{"formula": "MgCdHg2Se4", "sg": "Cm", "xc": "MGGAC", "electron effective mass m* [m₀]": 0.12}
{"formula": "Rb2PdHg2Cl8", "sg": "C2/m", "xc": "WC", "V/N [Å^3/atom]": 27, "experimental value": "volume 27.85 Å³/atom (diffraction)"}